Computed values

Task: estimate the DFT-PBE result for In4N5Y in I4/m.
Answer: density 7.650 g/cm³, mean distance to the nearest neighbour 2.307 Å, lattice constant a 7.461 Å, lattice constant c 4.822 Å and mean distance from the In site to its 6 nearest neighbours 2.369 Å

Task: estimate the DFT-PBE result for N2VZr in P-6m2.
Answer: density 6.818 g/cm³, mean distance to the nearest neighbour 2.152 Å, lattice constant a 2.984 Å, lattice constant c 5.374 Å and mean distance from the V site to its 6 nearest neighbours 2.117 Å

Q: What does DFT-PBEsol give for C6HfSi5 in P3m1?
A: The density is 4.853 g/cm³, the mean distance to the nearest neighbour is 1.910 Å, the lattice constant a is 3.138 Å, the lattice constant c is 15.69 Å and the mean distance from the Hf site to its 4 nearest neighbours is 2.098 Å.

Task: estimate the DFT-PBEsol result for O8SiSn2Zr in Cmm2.
Answer: density 5.999 g/cm³, mean distance to the nearest neighbour 1.911 Å, lattice constant a 6.574 Å, lattice constant b 6.596 Å, lattice constant c 6.189 Å and mean distance from the Zr site to its 6 nearest neighbours 2.077 Å

Q: What does DFT (LDA) give for rock-salt hafnium mononitride (+0.5% (001) biaxial strain)?
A: The density is 14.26 g/cm³, the mean distance to the nearest neighbour is 2.228 Å, the shortest distance from N to its first shell of neighbours is 2.228 Å, the longest distance from N to its first shell of neighbours is 2.243 Å and the strain normal to the (001) plane is -0.168 %.
When unstrained HfN (fcc, Fm-3m) is measured, the density is 13.84 g/cm³ (theoretical density).

Task: estimate the DFT-PBE result for AgRu2Ta in Fm-3m.
Answer: density 13.01 g/cm³, mean distance to the nearest neighbour 2.730 Å, lattice constant a 6.305 Å and mean distance from the Ta site to its 8 nearest neighbours 2.730 Å

Q: What does DFT-PBEsol give for LiMn4NaS8 in F-43m (-0.5% (110) biaxial strain)?
A: The density is 3.478 g/cm³, the mean distance to the nearest neighbour is 2.331 Å, the shortest distance from Na to its first shell of neighbours is 2.460 Å, the longest distance from Na to its first shell of neighbours is 2.468 Å and the strain normal to the (110) plane is 0.623 %.

Task: estimate the DFT-PBE result for CdSe (cadmium selenide) in P6_3/mmc.
Answer: density 5.636 g/cm³, mean distance to the nearest neighbour 2.674 Å, lattice constant a 4.631 Å, lattice constant c 6.073 Å and shortest distance from Cd to another atom 2.674 Å
Experiment gives CdSe (hexagonal, P63mc) a density of 5.67 g/cm³.

Q: What does rev-vdW-DF2 give for SnTe4W in Pmn2_1?
A: The density is 7.626 g/cm³, the mean distance to the nearest neighbour is 2.758 Å, the lattice constant a is 3.691 Å, the lattice constant b is 7.603 Å, the lattice constant c is 12.62 Å and the mean distance from the Te site to its first shell of neighbours is 2.859 Å.

Q: What does DFT-PBEsol give for FeSb2 in Pa-3?
A: The density is 8.137 g/cm³, the mean distance to the nearest neighbour is 2.575 Å, the lattice constant a is 6.252 Å and the shortest distance from Fe to another atom is 2.575 Å.
Experimentally, FeSb2 (loellingite, Pnnm) has a density of 8.16 g/cm³ (298 K).

Task: estimate the DFT-PBEsol result for NbP (niobium phosphide) in Fm-3m.
Answer: density 6.503 g/cm³, mean distance to the nearest neighbour 2.510 Å, lattice constant a 5.020 Å and shortest distance from Nb to another atom 2.510 Å
Measurements on NbP (tetragonal, I41md) find a density of 6.5 g/cm³ (298 K).

Task: estimate the PBE+D3(BJ) result for AlI2Pd3Y2 in I-4m2.
Answer: density 6.430 g/cm³, mean distance to the nearest neighbour 2.826 Å, lattice constant a 3.993 Å, lattice constant c 25.20 Å and mean distance from the Y site to its 10 nearest neighbours 3.068 Å

Q: What does DFT-PBE give for O4TaV in P2/m (remark: not the ground state)?
A: The density is 7.266 g/cm³, the mean distance to the nearest neighbour is 1.999 Å, the lattice constant a is 4.721 Å, the lattice constant b is 3.030 Å, the lattice constant c is 4.729 Å and the β of the conventional cell is 91.14 °.

Q: What does DFT-PBEsol give for NaInS2 in R-3m?
A: The density is 4.043 g/cm³, the mean distance to the nearest neighbour is 2.694 Å, the lattice constant a is 3.800 Å, the lattice constant c is 19.89 Å and the mean distance from the In site to its 6 nearest neighbours is 2.634 Å.
As measured, it has a = 3.803, c = 19.89 Å (powder, X-ray diffraction).

Q: What does DFT (LDA) give for ZrGeO4 (zirconium germanate) in P-4m2?
A: The density is 6.152 g/cm³, the mean distance to the nearest neighbour is 1.938 Å, the lattice constant a is 3.407 Å, the lattice constant c is 5.298 Å and the mean distance from the Ge site to its 8 nearest neighbours is 2.141 Å.

Q: What does DFT-PBE give for Co2IrSi6 in Immm?
A: The density is 6.447 g/cm³, the mean distance to the nearest neighbour is 2.340 Å, the lattice constant a is 3.828 Å, the lattice constant b is 5.606 Å, the lattice constant c is 11.49 Å and the mean distance from the Ir site to its 8 nearest neighbours is 2.468 Å.